Calculated properties

Crystal; Space group; Case; Method; Theoretical band gap Eg [eV]; experimental value
magnesium metagermanate; R32; cell parameters taken from MgSiO3; HSE06; 6.10; unstrained MgGeO3 (Pbca): optical gap 5.68 eV (polycrystal, 295 K, diffuse reflectance)
Ta2Ru2PtCo3; C2/m; -; HSE06; 0.00; -
Hg2Al; Cmmm; -; HSE06; 0.00; -
TiTe; Pnma; -; HSE06; 0.00; -
B20 PtAl; P213; -; rev-vdW-DF2; 0.00; band gap 0 eV (cubic chiral B20 (FeSi type), metallic, no gap)
HfSSe; P3m1; at a pressure of 0.5 GPa; HSE06+D3(BJ); 0.84; -
bromine pentafluoride; Cmc2_1; at a pressure of 4.5 GPa; HSE06+D3(BJ); 5.36; -
galena (lead sulphide); Fm-3m; uniaxially strained by +3% along [110], zero transverse strain; r²SCAN+rVV10; 0.54; unstrained PbS (Fm-3m): band gap 0.41 eV (bulk)
MoPt6Zn; P4/mmm; -; r²SCAN; 0.00; -
Al5AsSb4; I-4; -; evGW0@PBEsol; 1.67; -
alpha-PbO2-type GeO2; Pbcn; -; QSGW; 5.64; GeO2 (rutile, P42/mnm): band gap 4.68 eV
WMo3Se4Te4; P3m1; +2.25% [1-100]/[11-20] shear strain; revPBE0+SOC; 1.11; -